First-principles data

Cu1 Nd1 O1 Se1 (P4/nmm, no. 129) by r2SCAN meta-GGA => V/N 17.5 Å^3/atom
Cs2 Na1 Se4 Ta1 (Fddd, no. 70) by r2SCAN+rVV10 => V/N 37.4 Å^3/atom
SrCa7Mn6Ti2O23 (P1) by r2SCAN+U => V/N 11.1 Å^3/atom
Cl1 N1 O4 S1 (P2_1/c, no. 14) by r2SCAN+rVV10 => V/N 15.1 Å^3/atom
Au1 Ba5 O1 (C2/c, no. 15) by r2SCAN meta-GGA => V/N 52.4 Å^3/atom
Gd3AlVS7 (P63) by r2SCAN meta-GGA => V/N 21.0 Å^3/atom
Al1 Cs1 Na2 Sb2 (Ibam, no. 72) by r2SCAN+rVV10 => V/N 33.7 Å^3/atom
L1₂-ordered Pt3Ag by r2SCAN meta-GGA => V/N 15.6 Å^3/atom [experiment: volume 14.83 Å³/atom (diffraction)]